First-principles data

When a (211)-oriented pyrochlore Cd2O7Ta2 surface is calculated with r²SCAN+rVV10, the ionization potential (semilocal DFT) is 6.54 eV and the semi-local DFT electron affinity (EA) is 3.92 eV.

We ran the study of a defect (r²SCAN+rVV10, against HSE06's band edges) on In on Sn's site in TlSn2I5 in I4/mcm and found that its defect formation energy E_f (EF at midgap, most favorable chemical potentials) is 0.40 eV and its hν_max of the emission band is 0.52 eV.

We ran a hybrid's calculation of manganese's light (HSE06 ΔSCF on r²SCAN+U's structure, scaled to measurement) on CaCl5Cs3 in I4/mcm and found that its Mn²⁺ photoluminescence (PL) energy is 2.27 eV.

We ran DFT (r2SCAN) on Th3Ni2B2C3 in I4/mmm and found that its magnetic moment per atom is 0.00 μ_B/atom.

When diamond (C) containing 10^19 B atoms/cm³ after growth at 1500 °C is calculated with r²SCAN (remark: an upper limit), the log10 of the compensating charge density in cm⁻³ is 12.

When AcN in Fm-3m is calculated with DFT (r2SCAN), the formation energy from the elements is -1.29 eV/atom.

When GaGe14VO32 in Cmmm is calculated with hybrid DFT (HSE06), the theoretical SOC-corrected band gap is 2.51 eV.

We ran hybrid DFT (HSE06) on Ba2TaSbO6 in Fm-3m and found that its theoretical minimum direct band gap is 2.81 eV.

When Al4PrSmTh in Imm2 is calculated with DFT (r2SCAN), the formation energy from the elements is -0.44 eV/atom.

When Al4La2Th in Immm is calculated with DFT (r2SCAN), the maximum magnetic moment on an individual atom is 0.17 Bohr magnetons, the saturation magnetization is 0.06 T, the magnitude of the spin polarisation of the Fermi-level density of states is 48 % and the FM stabilisation energy against the most favourable competing order is 11 meV per magnetic atom.

When a (0001)-oriented RhTe surface in R-3m is calculated with PET-MAD, on a structure that it relaxed and DFT didn't, the hydrogen adatom adsorption energy Ead predicted by an ML potential on its own relaxed structure is 0.32 eV, the energy of adsorption of CO from a machine-learning force field (MLFF) at the MLFF-relaxed geometry is -0.04 eV and the hydrogen adsorption energy minus CO adsorption energy, relaxed and evaluated with a machine-learning interatomic potential is 0.36 eV.

When CN|Ge1Si1Ge2Si1|CN at −3% strain with 8.3×10¹² electrons per cm² is calculated with LDA (rigid bands), the Stark-induced change in the band gap is -62 meV and the capacitance-equivalent oxide thickness is 1.88 nm.

In the lab, Mg3Pd (P63cm) shows a volume of 19.39 Å³/atom (293 K, diffraction). When Mg3Pd in P63/mmc is calculated with DFT (r2SCAN), the mean atomic volume is 19.4 Å^3/atom.

Measurements on MgPo (NiAs type, P63/mmc) find a density of 6.7 g/cm³ (calculated from lattice parameters). We ran r²SCAN+rVV10 on MgPo in F-43m and found that its ρ is 5.33 g/cm3, its energy relative to competing phases is -367 meV atom⁻¹ and its E_coh is 2.86 eV/atom.

When Br6HgSr2 in R-3 is calculated with hybrid DFT (HSE06), the theoretical band-gap energy is 3.28 eV.

We ran hybrid DFT (HSE06) on AuPS4 in C2 and found that its theoretical band-gap energy is 1.45 eV.

When the (103) surface of LaNi2Si2 in I4/mmm (no spin) is calculated with r²SCAN+rVV10, the E_surf is 1.48 J/m².

When Cu3Au-type Pt3Sc is calculated with DFT (PBE), the magnetic moment per atom is 0.00 μ_B/atom.

When Ag2BiO6Ta in R-3 is calculated with r²SCAN+rVV10, the formation energy from the elements is -1.46 eV/atom.

When N7Y8 in Fm-3m (compare: mixture) is calculated with PBE against the same mixture, the PBE energy relative to the mixture of competing phases is 8 meV atom⁻¹.

When the (221) surface of BaRh in Pm-3m is calculated with DFT (PBE), the E_surf is 0.08 J/m².

When BMe(SC(C)(C)C)2, 150 °C is calculated with PBE-D3, the surface reaction energy on oxide is -0.58 eV, the log10 of the selectivity toward oxide is -0.71, the log10 of the exposure required to coat the hole, in Pa·s is 7.26 and the log10 of the coated area fraction on the slower surface is -0.35.

When A-type Am2O3 is calculated with DFT (r2SCAN), the maximum magnetic moment on an individual atom is 5.37 Bohr magnetons, the saturation magnetization is 0.00 T and the FM stabilisation energy against the most favourable competing order is -6 meV per magnetic atom.

When a (001)-oriented CsPb3Pd5 surface in P4/mmm (alternative slab cut) is calculated with DFT (r2SCAN), the E_surf is 0.49 J/m².